First-principles data

DFT (PBEsol) run on Rb2PbO3 [Cmcm], ε_[100] = -0.8%, uniaxial finished: energy relative to the unstrained cell = 0.288 meV/atom, uniaxial stress, positive in tension = -0.485 GPa
DFT (PBEsol) run on Na2Cu2TeO6 [C2/m], +1.5% uniaxial deformation along [001], cell otherwise fixed finished: mean distance to the nearest neighbour = 2.013 Å, shortest distance from Cu to its first shell of neighbours = 1.957 Å, longest distance from Cu to its first shell of neighbours = 1.981 Å
DFT (PBE) run on Li9Sn4 [P6_3/mmc], +1.6% (0001) biaxial strain finished: density of states within about 0.4 eV of the Fermi level = 0.238 states/eV per atom, energy relative to the unstrained cell = 2.126 meV/atom, mean in-plane stress, positive in tension = 1.261 GPa
DFT (PBE) run on MgZnW2O8 [P2] finished: mean electron mass = 1.72 electron masses
r2SCAN meta-GGA run on wurtzite gallium(III) antimonide [P6_3mc] (remark: without LO-TO splitting) finished: top optical phonon = 225 cm⁻¹ [experiment: GaSb (zinc blende, F-43m): highest zone-centre phonon = 225.6 cm⁻¹ (Raman scattering)]
DFT (PBE) run on GaAlP2 [Pm], 56% unlike-species pairs, Pm ordering (remark: doubtful: it includes the strain energy of another functional's geometry) finished: energy relative to the Pm order with 44% unlike pairs = 0.508 meV/atom
CHGNet 0.3.0+D3(BJ) (machine-learned potential) run on Bi2TeI [R-3m], +0.75% (0001) biaxial strain finished: energy relative to the unstrained cell = 0.181 meV/atom, mean in-plane stress, positive in tension = 0.101 GPa
DFT (PBEsol) run on CuNi3In2 [P-6m2], +0.5% (0001) biaxial strain finished: volume = 15.5 Å³ per atom
DFT (PBEsol) run on alpha-beryllium monoxide, ε_[0001] = -3%, uniaxial finished: energy relative to the unstrained cell = 9.019 meV/atom, uniaxial stress, positive in tension = -13.57 GPa
r2SCAN meta-GGA run on GeSn3S5Se3 [Pm], -0.8% biaxial strain in the (001) plane finished: hole mass (harmonic mean over directions) = 0.596 m_e
DFT (PBE) run on InGaAlAs3 [P3m1] finished: volume = 25.6 Å³ per atom
DFT (PBEsol) run on BaSrF2I2 [R-3m] finished: mean electron mass = 0.73 electron masses